PET-MAD-S 1.6 (machine-learned potential) run on intermetallic ScPd2Sn in P6_3/mmc finished: elastic tensor component C44 = 23.08 GPa, isotropic Poisson ratio (VRH) = 0.357, longitudinal acoustic velocity (polycrystalline average) = 4.394 km/s, transverse acoustic velocity vT in polycrystalline form = 2.072 km/s, θD^el = 262.3 K [experiment: ScPd2Sn (cubic L21 Heusler, Fm-3m): Debye temperature = 277 K (ceramic, calorimetric, relaxation calorimetry)]
PBEsol run on TaNbGe4 (tantalum niobium germanide) in C2/m, (100)-oriented surface, t_film = 8.5 Å finished: DOS near EF (about ±0.2 eV) = 0.443 states/eV per atom